Computed values

Formula	Space group	System	Theory	Remark	Result	experiment
SrLiCu2	R-3m	-	mBEEF	-	average volume per atom 21.5 Å³ per atom	-
In₂GaAsP₂	I4̄m2	-	PET-OMAD-S (machine-learned potential)	-	average volume per atom 24.4 Å³ per atom	-
CaBiSbTiO6	R3	-	r2SCAN+D3(BJ)-ATM	-	effective mass of electrons 1.86 m_e	-
TiAl3-type VPd₃	-	+3% shear strain between [100] and [001]	PBEsol+SOC	-	net magnetization 0.12 μ_B/atom	-
NiPt₂Pd	P4/mmm	-	PBEsol	-	longitudinal wave velocity of the polycrystalline aggregate 4.674 km s⁻¹; speed of sound (shear waves, polycrystal) 2.314 km s⁻¹; θ_D from elastic constants 322.3 K	-
Rb₂CP₂	C2/m	-	PET-OMat-S (machine-learned potential)	without LO-TO splitting	maximum zone-center phonon frequency (no LO-TO splitting) 1275 cm-1	-
CsK2AsO4	I-42m	at 5 GPa	PBEsol	-	ε(0) 8.7	-
MgAs₂O₆	C2/m	-	PBEsol	-	ε(0) 19.4	-
Rb₂O	P4₂/mnm	-	ωB97X	-	average volume per atom 30.3 Å³ per atom	Rb2O (Fm-3m): volume = 25.52 Å³/atom (diffraction)
TiTaCr₄	F4̄3m	+2% biaxial strain in the (110) plane	HSE06	-	theoretical band gap 0.00 eV	-
NbNiPd	I4mm	-	SCAN+rVV10	-	DOS near E_F (about ±0.2 eV) 0.490 states/eV per atom; average Fermi velocity 4.064 10⁵ m/s	-
ordered ScSi₀.₅Ge₀.₅S₃	R3	-	rev-vdW-DF2	doubtful: it includes the strain energy of another functional's geometry	formation enthalpy -1.27 eV/atom	-